Within GGA-PBEsol, orthorhombic GeIr (Pnma, No. 62) (under biaxial strain of +1% in the (001) plane, other dimensions fixed) is found to have a density of states within about 0.2 eV of the Fermi level of 0.561 states/eV per atom, an energy relative to the unstrained cell of 3.961 meV/atom and a mean in-plane stress, positive in tension of 4.382 GPa.

brucite-type CdH2O2 (-1% biaxial strain parallel to (0001)) was studied in r²SCAN+D3(BJ), where its volume equals 9.6 Å³ per atom. As measured, unstrained CdH2O2 (Cm) has a volume of 9.85 Å³/atom (diffraction).

tetragonal ordered W0.5Mo0.5O3 (P4/mmm, No. 123) (P4/mmm ordering, 67% unlike pairs) was studied in GGA-PBEsol, where its volume equals 13.7 Å³ per atom.

Within GGA-PBE, Fe2Ru3Ni3 (Pmmm) (-1.2% uniaxial strain along [010]) is found to have a density of states within about 0.2 eV of the Fermi level of 1.080 states/eV per atom, a spin polarisation near the Fermi level of 1.53 % and a largest spin moment on one atom of 2.378 μB.

Within LDA, rutile O2Ti (P42/mnm, No. 136) (under biaxial strain of +3% in the (100) plane, other dimensions fixed) is found to have a lowest optical phonon at the zone centre (negative if imaginary) of -148.4 cm⁻¹.

Within MACE-MPA-0 (machine-learned potential), rhombohedral Co3Ta (R-3m, No. 166) (at 5 GPa) is found to have a volume of 11.9 Å³ per atom. Experimentally, Co3Ta (R-3m) at ambient pressure has a volume of 12.21 Å³/atom (diffraction).

InGaAl2O6 (R3) (-3% biaxial strain in the (10-10) plane) was studied in GGA-PBE, where its volume equals 9.8 Å³ per atom.

Within MEAM (force field), delta-NTi (+1% [001] uniaxial strain) is found to have a lowest optical phonon at the zone centre (negative if imaginary) of 439.4 cm⁻¹.